rVV10 run on C10H14FeN4O12 (No. 2), at a pressure of 2 GPa finished: lowest optical phonon at the zone centre (negative if imaginary) = 65.66 cm⁻¹
HSE06 run on InAl4P4Sb (No. 160), +2% (0001) biaxial strain finished: calculated band gap = 1.13 eV
r2SCAN run on calcium uranate (No. 166) finished: volume = 12.7 Å³/atom
BLYP run on magnesium orthotitanate (No. 164) finished: calculated band gap = 4.46 eV
PET-OMat-S (machine-learned potential) run on Ti2Te3 (No. 148), -3% (10-10) biaxial strain finished: volume = 24.6 Å³/atom
PBEsol run on Lu2Pt2O7 (Fd-3m), -2.4% biaxial strain in the (111) plane finished: mean electron mass = 1.14 m_e
r2SCAN run on CoInRu4 (No. 6) finished: net moment = 0.32 μB/atom
r2SCAN run on NaCaAs (No. 216), fixed NaCaP cell (remark: doubtful) finished: hole mass (harmonic mean over directions) = 2.930 m_e
PBEsol run on La2ScSn2 (No. 71) finished: bulk modulus = 62 GPa
LDA run on carbonyl sulfide (No. 160), +1% (10-10) biaxial strain finished: calculated smallest direct gap = 4.435 eV
GAM run on YLuCu2Si2 (No. 187), fixed LuScCu2Si2 cell finished: density of states within about 0.4 eV of the Fermi level = 0.371 states/eV per atom
r2SCAN run on Sc2In2P3F3 (No. 5), under uniaxial strain of +1.5% in the [010] direction finished: mean electron mass = 0.29 m_e
MACE-MPA-0 (machine-learned potential) run on SrPdAs2O6 (No. 160) (remark: without LO-TO splitting) finished: top optical phonon = 726 cm-1
rev-vdW-DF2 run on Hf5ZrZn2O2 (Amm2), at 4 GPa finished: density of states within about 0.2 eV of the Fermi level = 0.636 states/eV per atom
WC run on Ti2SiGe (No. 12), -1% (100) biaxial strain finished: density of states within about 0.2 eV of the Fermi level = 0.557 states/eV per atom
r2SCAN+SOC run on iron(II) telluride (No. 194) finished: density of states within about 0.2 eV of the Fermi level = 0.897 states/eV per atom, largest spin moment on one atom = 2.843 μB, largest orbital moment on one atom, in size = 0.054 μB; vs measured: FeTe (P4/nmm): ordered moment = 2 μB (for Fe)
r2SCAN run on W3MoCu2Co10 (P4/mmm) finished: density of states within about 0.4 eV of the Fermi level = 0.700 states/eV per atom, spin polarisation near the Fermi level = -21.11 %, largest spin moment on one atom = 1.610 μB
HSE06 run on Lu2SnSe (No. 166) finished: bulk modulus = 58 GPa
rev-vdW-DF2 run on HfZrPdS6 (P1), -2% biaxial strain in the (010) plane (remark: doubtful) finished: hole mass (harmonic mean over directions) = 1.039 m_e
PBEsol run on Zn6S3SeTe2 (No. 8) finished: calculated smallest direct gap = 0.593 eV
HSE06+D3 run on hcp argon (remark: doubtful: two programs disagree under rVV10) finished: mean distance to the nearest neighbour = 3.912 Å, lattice constant a = 3.917 Å, lattice constant c = 6.384 Å, mean distance from the Ar site to its 12 nearest neighbours = 3.914 Å; vs measured: a = 3.76, c = 6.141 Å (β, hP2, below 83.8 K)
r2SCAN run on AlRu7 (No. 10) finished: density = 11.14 g/cm³, mean distance to the nearest neighbour = 2.647 Å, lattice constant a = 4.617 Å, lattice constant b = 2.702 Å, lattice constant c = 8.922 Å, β of the conventional cell = 100.4 °
LDA run on C18H4F4N4S4 (No. 2) finished: calculated band gap = 1.23 eV
rVV10 run on carbon dioxide (No. 64), at a pressure of 1 GPa (remark: without LO-TO splitting) finished: top optical phonon = 2299 cm-1; vs measured: CO2 (alpha-CO2 (cubic), Pa-3): highest zone-centre phonon = 2344 cm⁻¹ (film, 65 K, infrared transmission spectroscopy)
BEEF-vdW run on Bi3SbS3Te3 (No. 6) finished: calculated band gap = 0.54 eV
rev-vdW-DF2 run on GeS (P21/m) finished: energy of formation = -0.37 eV/atom; vs measured: GeS (orthorhombic, Pnma): formation enthalpy = -69 kJ/mol, or -0.358 eV/atom
PBEsol run on ZnHg3Te4 (No. 215) finished: density = 7.469 g/cm³, mean distance to the nearest neighbour = 2.709 Å, lattice constant a = 6.397 Å, mean distance from the Zn site to its 4 nearest neighbours = 2.646 Å
HSE06 run on MnPd4Cu (P-1) finished: density of states within about 0.4 eV of the Fermi level = 0.343 states/eV per atom, largest spin moment on one atom = 4.401 μB
r2SCAN+SOC run on W4CuAgGa2 (Pm) finished: density of states within about 0.2 eV of the Fermi level = 0.422 states/eV per atom
r2SCAN+rVV10 run on Ba2MnS3 (No. 62) (remark: not the ground state) finished: net moment = 0.83 μB/atom
TPSS run on K2SeF2Cl4 (No. 139) finished: calculated band gap = 2.70 eV
LAK run on YVNi2Sn2 (No. 160) finished: calculated band gap = 0.45 eV